DFT results

crystal  space group  system  functional  remark  result  lab value
HfVMn  Imma, #74  +2% uniaxial deformation along [001]  WC  -  cell volume per atom 14.8 A^3/atom  -
TaTiRu2  P4/mmm, #123  +3% (100) biaxial strain, out-of-plane dimension fixed  DFT (PBEsol)  -  density of states within about 0.2 eV of the Fermi energy 0.871 states/eV per atom; strain energy per atom 42.35 meV per atom; mean in-plane stress σ_∥ (positive = tensile) 14.69 GPa  -
chalcopyrite zinc tin diarsenide  -  at 6 GPa  r2SCANh  -  theoretical band gap E_g 1.06 eV  ZnSnAs2 (I-42d) at ambient pressure: band gap = 0.7 eV (polycrystal, thermal gap from Arrhenius slope of high-temperature conductivity)
Bi2O2Se  I4/mmm  -  PET-MAD-S 1.6 (machine-learned potential)  without LO-TO splitting  highest phonon wavenumber at q = 0 (without LO–TO splitting) 426 cm-1  -
CoAuSn8  C222, #21  -  DFT (PBE)  -  density of states within about 0.2 eV of the Fermi energy 0.381 states/eV per atom  -
fcc columbium  -  -  DFT (PBEsol)  -  theoretical density 8.544 g/cm3; average nearest-neighbor distance ⟨d_NN⟩ 2.945 Å; cell parameter a 4.165 Å; mean Nb-site bond distance (CN = 12) 2.945 Å  Nb (cubic, Im-3m): density = 8.55 g/cm³
KSn2AsBr2  P-6m2, #187  -  DFT (r2SCAN)  -  theoretical band gap E_g 0.00 eV  -
layered lithium niobite  -  (11-20) in-plane biaxial strain of +0.5%  DFT (PBEsol)  -  cell parameter a 2.901 Å; unit cell dimension c 10.44 Å; theoretical density 5.774 g/cm3; average nearest-neighbor distance ⟨d_NN⟩ 2.114 Å; smallest first-neighbour distance of niobium 2.126 Å; maximum distance from Nb to its first-shell neighbors 2.132 Å  unstrained LiNbO2 (P63/mmc): a = 2.921, c = 10.459 Å (diffraction)
GeSiO4  I41md  -  DFT (PBE)  -  theoretical E_g (direct) 3.094 eV  -
Mg3Hg3S5Se  P3m1, #156  -  PET-OMAD-S (machine-learned potential)  without LO-TO splitting  highest phonon wavenumber at q = 0 (without LO–TO splitting) 326 cm-1  -
TiNbMo4  P2/m, #10  at 3 GPa  DFT (r2SCAN)  -  maximum distance from Ti to its first-shell neighbors 3.136 Å; relative volume change -1.296 %  -
PbSnO2  -  2D sheet, biaxial strain ε_∥ = +0.8%  DFT (PBE)  -  average nearest-neighbor distance ⟨d_NN⟩ 2.226 Å; thickness d from the bottommost to the topmost atom 2.435 Å; smallest first-neighbour distance of lead 2.354 Å; maximum distance from Pb to its first-shell neighbors 2.379 Å  -
V2PdNiSi2  R3m, #160  -  DFT (PBEsol)  -  cell volume per atom 14.5 A^3/atom  -
Ni3SeO6  R3  -  DFT (r2SCAN)  not the ground state  magnetization M 0.60 μB per atom  -
InGa7Te8  P3m1, #156  -  SevenNet-0+D3(BJ) (machine-learned potential)  -  cell volume per atom 30.5 A^3/atom  -
cobalt blue (CoAl2O4)  -  (001) in-plane biaxial strain of +3.6%  DFT (PBE)  -  magnetization M 0.00 μB per atom  -
TlCu2Br3  Cmcm, #63  -  DFT (PBE)  doubtful  CBM effective mass 0.30 mₑ  -
HfZr2Ga  Fm-3m  -  DFT (PBE)  without LO-TO splitting  highest phonon wavenumber at q = 0 (without LO–TO splitting) 167 cm-1  -
HfZrO4 (hafnium zirconate)  Pc, #7  (001) in-plane biaxial strain of -4.5%  HSE06@PBE  -  theoretical E_g (direct) 5.871 eV  -
PbO (plumbous oxide)  -  2D sheet, biaxial strain ε_∥ = +0.5%  HSE06@PBE  -  ionization potential 5.46 eV  -
B4 magnesium monoxide  -  -  SCAN  -  theoretical band gap E_g 4.19 eV  MgO (Fm-3m): band gap = 8.0 eV (probably optical gap)
L12 Ni3Mn  Pm-3m, #221  -  DFT (PBE)  -  cell volume per atom 11.3 A^3/atom  volume = 11.60 Å³/atom (diffraction)
PbSiSe3  R3m, #160  +1.6% (0001) biaxial strain, out-of-plane dimension fixed  rev-vdW-DF2  -  average nearest-neighbor distance ⟨d_NN⟩ 2.650 Å; smallest first-neighbour distance of selenium 2.558 Å; maximum distance from Se to its first-shell neighbors 2.778 Å  -
TiPd2Zn  P4/mmm, #123  (001) in-plane biaxial strain of +1%  PET-OMAD-S (machine-learned potential)  -  strain energy per atom 1.678 meV per atom; mean in-plane stress σ_∥ (positive = tensile) 1.909 GPa  -
1T-SnSSe  -  -  PBE+D3(BJ)  -  theoretical E_g (direct) 1.235 eV  -
Hg2TeS  P-4m2, #115  -  PBE0  -  theoretical E_g (direct) 0.554 eV  -
InVP2Br2  P-6m2, #187  -  DFT-LDA  -  cell volume per atom 21.8 A^3/atom  -
SnSiC2  P63mc, #186  -1% uniaxial deformation along [0001]  WC  doubtful: it includes the strain energy of another functional's geometry  strain energy per atom 1.358 meV per atom  -
tetragonal lead(II) titanate  P4mm, #99  -  revPBE+U  without LO-TO splitting  highest phonon wavenumber at q = 0 (without LO–TO splitting) 758 cm-1  highest zone-centre phonon = 626.8 cm⁻¹ (tetragonal perovskite, ceramic, 300 K, unpolarised Raman)
GaSc5N6  Amm2, #38  (001) in-plane biaxial strain of -1.5%  hybrid DFT (HSE06)  -  theoretical band gap E_g 1.82 eV  -
In7AlN8  Pm, #6  +1% (001) biaxial strain, out-of-plane dimension fixed  DFT (r2SCAN)  -  average nearest-neighbor distance ⟨d_NN⟩ 2.101 Å; smallest first-neighbour distance of indium 2.145 Å; maximum distance from In to its first-shell neighbors 2.279 Å  -
D03 Mn3Ga  -  (001) in-plane biaxial strain of -0.5%  DFT (PBE)  not the ground state  magnetization M 0.97 μB per atom  Mn3Ga (cubic D0_3, Fm-3m): saturation moment per atom = 0.133 μB (film, 300 K, on V-buffered MgO, possible atomic disorder)